DFT results

Compound; Space group; Case; observed; Method; Remark; Result
CuCoS2; R-3m; (11-20) facet, 5.0 Å film; -; r²SCAN; -; electron work function 5.29 eV
V3S2; -; Ti(V) (13-fold site) in a sheet, 16.7% Ti; -; LDA; doubtful; electron work function 4.53 eV
TaNb2O6; P42/mnm; (001) facet, 17.5 Å film; -; PBEsol+DMFT; -; "largest long-lived d-shell local moment in the paramagnetic state 0.341 μB; max. instantaneous d moment 1.460 μB"
AgCuIn4; Fmmm; neutral In vacancy (site 2 of 2), 24-atom cell, from the pure elements; -; GGA-PBEsol; -; formation energy 0.92 eV
TiRhAl5; P4/mmm; neutral V(Ti), 28-atom cell; -; r²SCAN; -; electronic density of states near the Fermi level (within about 0.4 eV) 0.340 states/eV per atom
V2Pt9Ag; P4/mmm; neutral v(Pt) (site 2 of 4), 24-atom cell, from the pure elements; -; MACE-MPA-0 (machine-learned potential); -; formation energy 1.80 eV
CsK2Au2; Cmc21; (100) facet, 7.7 Å film; -; GGA-PBEsol; -; electron work function 1.84 eV
Cs2PtF4Cl2; I4/mmm; Ba(Cs), 1 in 8; -; HSE03; -; "calculated maximum bandgap in the neighbourhood of the Fermi energy 2.658 eV; calculated E_gap (HOMO-LUMO) 0.000 eV; net spin magnetization integrated over the cell 0.999 μB; maximum local spin moment 0.150 μB"
EuCdSn; P63mc; (10-10) facet, 16.9 Å film; -; MACE-MPA-0 (machine-learned potential); -; surface energy 0.83 J m⁻²
Sc6ON4; C2/m; -; -; GGA-PBEsol; -; calculated band gap 0.00 eV
8H-silicon carbide; P63mc; -; band gap = 2.8 eV (8-layer polytype, optical); SCAN+rVV10; -; "calculated maximum bandgap in the neighbourhood of the Fermi energy 2.105 eV; calculated E_gap (HOMO-LUMO) 2.105 eV"
Pd5AuCu2; I4/mmm; -; -; PET-OMAD-S (machine-learned potential); -; "isotropic shear modulus μ (Hill approximation) 49.34 GPa; E_Hill 135.5 GPa; elastic stiffness constant C11 267.8 GPa; elastic stiffness constant C12 105.5 GPa; elastic stiffness constant C13 161.8 GPa; elastic stiffness constant C33 211.4 GPa"